Formula & Space group & System & expt. & Method & Remark & Result \\
\hline
Sc2Ir5CoB2 & P4/mbm & - & - & GGA-PBE & - & largest spin moment on one atom 1.980 μB \\
YNiBi & F-43m & on the lattice of YPdBi & - & GGA-PBEsol & - & largest spin moment on one atom 0.000 μB \\
tetragonal chromium(III) nitride & I4/mmm & - & CrN (B1-NaCl, Fm-3m): Young's modulus = 400 GPa; CrN (Fm-3m): Poisson's ratio = 0.22 (film); CrN (orthorhombic antiferromagnetic, Pnma): ordered moment = 2.36 μB (for Cr, neutron diffraction) & GGA-PBE & - & largest spin moment on one atom 2.059 μB; shear modulus (Hill average) 160.0 GPa; Young's modulus (Hill average) 394.1 GPa; Poisson's ratio (Hill average) 0.231; longitudinal speed of sound in a polycrystal 8.657 km/s; transverse speed of sound in a polycrystal 5.119 km/s \\
orthorhombic calcium chromite & Pnma & - & ordered moment = 2.88 μB (for Cr, 1.5 K, neutron powder diffraction) & PBE+U & - & largest spin moment on one atom 2.950 μB \\
orthorhombic K₂NiSi₂O₆ & Fdd2 & - & - & r²SCAN & - & largest spin moment on one atom 1.690 μB \\
O3-sodium chromium oxide & - & on the lattice of NaNiO2 & - & GGA-PBEsol & - & largest spin moment on one atom 2.813 μB \\
monoclinic Ag₄Cr₃CoO₈ & C2/m & - & - & r²SCAN & - & largest spin moment on one atom 2.870 μB \\
FeBr2 & - & sheet, +3% biaxial strain in its plane & - & HSE & - & largest spin moment on one atom 3.631 μB \\
Li2MnF4 & Cmmm & -1% biaxial strain in the (001) plane & - & GGA-PBEsol & - & largest spin moment on one atom 4.547 μB; energy relative to the unstrained cell 1.001 meV/atom; mean in-plane stress, positive in tension -0.934 GPa \\
hexagonal CaNiAl₉ & P6₃/mmc & - & - & GGA-PBE & - & largest spin moment on one atom 0.000 μB \\
rhombohedral MnFeTi₂O₆ & R3 & at 1.5 GPa & - & r²SCAN & - & largest spin moment on one atom 3.981 μB \\
normal spinel manganese gallium oxide & - & - & ordered moment = 3.6 μB (spinel, for Mn, Mn2+ on tetrahedral A sites, neutron diffraction) & LAK & - & largest spin moment on one atom 4.452 μB \\
LiIrF6 & R-3 & - & - & GGA-PBEsol & doubtful & largest spin moment on one atom 1.219 μB \\
tetragonal Ca₂CoSn₂O₇ & P-42₁m & - & - & PBE+U & - & largest spin moment on one atom 2.670 μB \\
monoclinic Co₅B₃O₉F & Cm & - & - & PBE+U & - & largest spin moment on one atom 2.760 μB \\
melilite-type Ba₂CoSi₂O₇ & - & - & - & r²SCAN & - & largest spin moment on one atom 2.670 μB \\
FeCl2 & C2/m & -1.5% biaxial strain in the (001) plane & unstrained FeCl2 (hexagonal, R-3m): ordered moment = 4.4 μB (for Fe, neutron diffraction) & GGA-PBEsol & not the ground state & largest spin moment on one atom 3.343 μB \\
orthorhombic Mn₂Tl₂O₅ & Cmc2₁ & - & - & PBE+U & - & largest spin moment on one atom 4.620 μB \\
hexagonal BaNi₂Al₉ & P6/mmm & - & - & GGA-PBE & - & largest spin moment on one atom 0.000 μB \\
trigonal Cd₃MnAs₂I₂ & P3m1 & +2% uniaxial strain along [1-100], other dimensions held & - & GGA-PBEsol & - & largest spin moment on one atom 4.214 μB; energy relative to the unstrained cell 2.246 meV/atom; uniaxial stress, positive in tension 1.164 GPa \\
hexagonal GdAuIn & P-62m & +4.5% shear strain between [11-20] and [0001] & - & GGA-PBEsol & - & largest spin moment on one atom 6.960 μB \\
monoclinic K₂Mn₂O₃ & P2₁/c & -2.25% biaxial strain in the (100) plane & - & DFT-LDA & - & largest spin moment on one atom 4.698 μB \\
orthorhombic TaCoC & Pmma & - & - & GGA-PBE & - & largest spin moment on one atom 0.500 μB \\
Li3Cr3TiO8 & C2/m & - & - & PBE+U & - & largest spin moment on one atom 2.920 μB \\
tetragonal lithium nickel dioxide & P4/mmm & on the lattice of LiTiO2 & - & GGA-PBEsol & doubtful & largest spin moment on one atom 0.268 μB \\
orthorhombic Li₂CdVF₇ & Imma & - & - & r²SCAN & - & largest spin moment on one atom 1.850 μB \\
orthorhombic Gd₅Fe₄Ni₂In₁₁ & Cmmm & - & - & PBE+U & - & largest spin moment on one atom 7.040 μB \\
manganous bromide & - & atomically thin sheet, +0.5% biaxial strain in its plane & - & LDA (VWN) & - & largest spin moment on one atom 4.448 μB \\
corundum divanadium trioxide & - & - & ordered moment = 1.2 μB (for V) & GGA-PBE & - & largest spin moment on one atom 1.051 μB \\
orthorhombic Li₂FeO₃ & Cmc2₁ & -2% biaxial strain in the (100) plane & - & LDA+U & doubtful: the cells may differ in a second way, such as a distortion that only some of them made, so their differences needn't come from the stated change & largest spin moment on one atom 3.330 μB \\
La2CoTiO6 & Fm-3m & - & La2CoTiO6 (P21/c): ordered moment = 2.88 μB (for Co, 1.5 K, neutron powder diffraction) & HSE & doubtful: the run may have ended in a false, metastable or unconverged electronic or spin state & largest spin moment on one atom 0.920 μB \\
manganochromite (manganese(II) chromite) & - & - & - & HSEsol & - & largest spin moment on one atom 3.957 μB \\